We ran DFT (r2SCAN) on ScTaCo6 [Fm-3m] and found that its average volume per atom is 12.2 Å^3/atom. When AuInMgS2 [P21/m] is calculated with r2SCAN+rVV10, the average volume per atom is 20.8 Å^3/atom. When antiperovskite CCo3Mg is calculated with DFT (r2SCAN), the average volume per atom is 10.7 Å^3/atom. When Al3Te6Y [P21/c] (no spin) is calculated with r2SCAN+rVV10, the average volume per atom is 34.9 Å^3/atom. We ran DFT (r2SCAN) on CdPo [Pnnm] and found that its average volume per atom is 37.6 Å^3/atom. Measurements on CdPo (F-43m) find a volume of 37.01 Å³/atom (diffraction). When W4Fe2Ge [I4/mmm] is calculated with DFT (r2SCAN), the average volume per atom is 14.6 Å^3/atom. When SrP [P-62m] is calculated with r2SCAN+rVV10, the average volume per atom is 28.1 Å^3/atom. Experiment gives SrP (P-62m) a volume of 28.14 Å³/atom (diffraction). When Sr2ZnI6 [P21/c] is calculated with DFT (r2SCAN), the average volume per atom is 47.7 Å^3/atom. When BaZnSnSe4 [P4mm] is calculated with DFT (r2SCAN), the average volume per atom is 27.6 Å^3/atom. When MnSb2Se5 [P21/m] is calculated with r2SCAN+rVV10, the average volume per atom is 26.4 Å^3/atom. We ran r2SCAN+rVV10 on Mo5O24Ti3Y2 [P1] and found that its average volume per atom is 13.0 Å^3/atom. We ran r2SCAN+U on FeLaO6ReSr [P4/mmm] and found that its average volume per atom is 12.4 Å^3/atom. We ran r2SCAN+U on O12Ti2V9 [C2] and found that its average volume per atom is 10.4 Å^3/atom. When Ca2LaYMg2Ta2O12 [P1] is calculated with DFT (r2SCAN), the average volume per atom is 12.1 Å^3/atom. When IrS4Sn [C2/m] is calculated with r2SCAN+rVV10, the average volume per atom is 24.6 Å^3/atom. When CMn3Ta [Pm-3m] is calculated with DFT (r2SCAN), the average volume per atom is 11.4 Å^3/atom. When CrCuMgSnVZn [C2/m] is calculated with DFT (r2SCAN), the average volume per atom is 16.0 Å^3/atom. We ran vdW-DF3-opt2 on AgCuSb2Te2S2 [Pmn21] and found that its average volume per atom is 26.5 Å^3/atom. We ran DFT (r2SCAN) on InZn2Zr2 [P4/mbm] (no spin) and found that its average volume per atom is 19.1 Å^3/atom. We ran DFT (r2SCAN) on BaBe(BF4)F3 [P21] and found that its average volume per atom is 13.1 Å^3/atom. We ran DFT-PBEsol on HfN3Nb4 [I4/mmm] and found that its average volume per atom is 12.7 Å^3/atom. We ran DFT (r2SCAN) on As5Ca3InW [P63/m] and found that its average volume per atom is 25.4 Å^3/atom. When Bi4GeHg2 [P21/m] is calculated with r2SCAN+rVV10, the average volume per atom is 31.5 Å^3/atom. When FeNb2O7 [P-1] is calculated with r2SCAN+U+rVV10, the average volume per atom is 11.6 Å^3/atom. We ran DFT (r2SCAN) on Co4Hf3In3Pd2 [I4/mmm] and found that its average volume per atom is 16.0 Å^3/atom. We ran r2SCAN+rVV10 on Ir3P2Pt2 [C2/m] and found that its average volume per atom is 14.7 Å^3/atom. We ran DFT (r2SCAN) on As4Ca3Ga3 [P-3m1] and found that its average volume per atom is 23.3 Å^3/atom. We ran r2SCAN+U+rVV10 on Ni2Sc5SbO12 [I212121] and found that its average volume per atom is 11.5 Å^3/atom. When HfPS6Sb [P21] is calculated with r2SCAN+rVV10, the average volume per atom is 26.4 Å^3/atom. When alpha-Zr [P63/mmc] (no spin) is calculated with DFT (r2SCAN), the average volume per atom is 23.5 Å^3/atom. As measured, Zr (P63/mmc) has a volume of 23.28 Å³/atom (diffraction). When OScSr [P-1] is calculated with DFT (r2SCAN), the average volume per atom is 26.8 Å^3/atom. We ran r2SCANh on Bi8Cs10Cu4S19 [R3m] and found that its average volume per atom is 31.6 Å^3/atom.